First-principles data

LiMnPO4 (Cmcm, #63) was studied in r2SCAN+U, where its volume equals 10.4 Å³/atom. As measured, LiMnPO4 (Pnma) has a volume of 10.81 Å³/atom (diffraction).
AgCuCdSiSe4 (I-4, #82) was studied in DFT-HSE06, where its calculated least direct gap equals 1.38 eV.
Within DFT-r2SCAN, Nb5Ge3B (I4/mcm, #140) is found to have a volume of 16.0 Å³/atom.
Within the study of a defect (r2SCAN, against HSE06's band edges, with one trapped carrier's self-interaction removed), a P dopant on a S site in Be4SeS3 (Pmn21, #31) is found to have a defect's formation energy in mid-gap, under the growth that favours it of 0.46 eV.
CaTiAl4 (P4/nmm) was studied in DFT-r2SCAN, where its bulk modulus equals 59 GPa.
Lu3Ru2Ge3 (Cmcm) was studied in DFT-r2SCAN, where its formation energy equals -0.82 eV/atom.
Within DFT-r2SCAN, La16Au23Al7SiI (P1) is found to have a formation energy of -0.85 eV/atom.
Within DFT-r2SCAN, Bi2GeTeO8 (C2) is found to have a shear modulus of 56 GPa and a Young's modulus of 146 GPa.
Li3LaAs2 (Pmn21, #31) was studied in DFT-r2SCAN, where its magnetic moment equals 0.00 μB/atom.
Gd7Ti5O20 (Pm, #6) was studied in DFT-r2SCAN, where its volume equals 13.5 Å³/atom.
Within r2SCAN+rVV10, Mg2Cd2TeS3 (Pmn21, #31) is found to have a magnetic moment of 0.00 μB/atom.
Within DFT-HSE06, GeS2 (I41/acd) is found to have a calculated band gap of 3.53 eV. Measurements on GeS2 (phase not stated) find a band gap of 3.4 eV.